DFT results

When AgGaZr2O6 (P4/mmm) is calculated with GGA-PBEsol, the formation energy is -1.94 eV/atom. When NbFeCo3Cu3 (P-4m2) is calculated with GGA-PBEsol, the net magnetic moment is 0.56 μB/atom. We ran MACE-MPA-0 (machine-learned potential) on trigonal indium gallium aluminum oxide (In2GaAlO4) (P312) and found that its formation energy is -1.86 eV/atom. We ran GGA-PBE on Mo3ReS5Se3 (P3m1) and found that its density of states within about 0.4 eV of the Fermi level is 0.245 states/eV per atom, its spin polarisation near the Fermi level is 22.18 % and its largest spin moment on one atom is 0.481 μB. When trigonal zinc silicon nitride (P3m1) is calculated with GGA-PBEsol (remark: without LO-TO splitting), the highest zone-center phonon frequency is 1000 cm-1. We ran PET-OMat-S (machine-learned potential) on C54 TiSi2 (Fddd) (-1% biaxial strain in the (001) plane) and found that its volume is 13.9 Å³/atom. In experiments on unstrained TiSi2 (Fddd), the volume is 14.14 Å³/atom (diffraction). When trigonal tantalum niobium carbide (TaNbC) (P3m1) (+0.75% biaxial strain in the (0001) plane) is calculated with GGA-PBEsol, the lattice constant a is 3.126 Å, the lattice constant c is 4.915 Å, the density is 11.41 g/cm³, the mean distance to the nearest neighbour is 2.185 Å, the shortest distance from Ta to its first shell of neighbours is 2.183 Å and the longest distance from Ta to its first shell of neighbours is 2.183 Å. When monoclinic Ge8SSe7 (Pm) (+2.4% biaxial strain in the (001) plane, other dimensions held) is calculated with rev-vdW-DF2, the energy relative to the unstrained cell is 7.304 meV/atom and the mean in-plane stress, positive in tension is 2.039 GPa. When Y4PN3 (Pm-3m) is calculated with optB88-vdW, the lowest optical phonon at the zone centre (negative if imaginary) is -61.85 cm⁻¹. We ran GGA-PBE on monoclinic Co2SbAsS2 (P21) (+1.6% biaxial strain in the (001) plane) and found that its volume is 16.0 Å³/atom. We ran GGA-PBEsol on rhombohedral yttrium indium nitride (Y4InN5) (R-3m) (on the lattice of Sc4InN5) and found that its mean electron effective mass is 0.25 m_e. We ran GGA-PBE on orthorhombic calcium lead hafnium oxide (CaPbHf2O6) (Amm2) and found that its calculated smallest direct gap is 3.429 eV.